Computed values

1. orthorhombic Zr3GeN (Cmcm, #63), C dopant on a N site (C(N)), substitution level 1/6: AM05 density of states within about 0.4 eV of the Fermi level 0.505 states/eV per atom
2. cubic Bi4Si3O12 (bismuth orthosilicate) (I-43d, #220), Cd dopant on a Bi site (Cd(Bi)), substitution level 1/8: PBEsol substitution energy 2.49 eV
3. LaVO3 (Pnma): r2SCAN (remark: not the ground state) largest spin moment on one atom 1.592 μB [experiment: ordered moment 1.3 μB (distorted perovskite, for V, neutron scattering)]
4. tetragonal TiS2 (titanium disulfide) (I4_1/amd, #141): PBEsol lattice constant a 6.798 Å, lattice constant c 9.606 Å
5. tetragonal Sc4Zr5 (I4/mmm, #139), Hf dopant on a Zr site (Hf(Zr)) (next to 4 Sc and 8 Zr), substitution level 1/15: r²SCAN+SOC density of states within about 0.4 eV of the Fermi level 1.328 states/eV per atom
6. monoclinic Pt2SSe2Te (Cm, #8), P dopant on a S site (P(S)) (site 1 of 2), substitution level 1/6: r²SCAN+D3(BJ) density of states within about 0.4 eV of the Fermi level 0.206 states/eV per atom
7. tetragonal HfTiN2O (I4mm, #107): r2SCAN lattice constant a 3.881 Å, lattice constant c 10.39 Å
8. Cs3RbCu2P2 (Pm), neutral Rb vacancy, 32-atom cell, from the pure elements: HSE06 (remark: doubtful: it includes the strain energy of another functional's geometry) defect formation energy 0.92 eV
9. monoclinic Ag4Al3(010) surface (Cm, #8), slab thickness = 5.9 Å: HSE06 density of states within about 0.2 eV of the Fermi level 0.295 states/eV per atom
10. orthorhombic SnSeTe(110) surface (Pnma, #62), slab thickness = 7.8 Å: LDA work function 4.95 eV
11. tetragonal Ta4Ru5Zn (P4/mmm, #123): PET-OMat-S (machine-learned potential) (remark: without LO-TO splitting) top optical phonon 215 cm⁻¹
12. hexagonal Sr2Mg6Sn3 (P-62m, #189): PET-MAD-S 1.6 (machine-learned potential) (remark: without LO-TO splitting) top optical phonon 285 cm⁻¹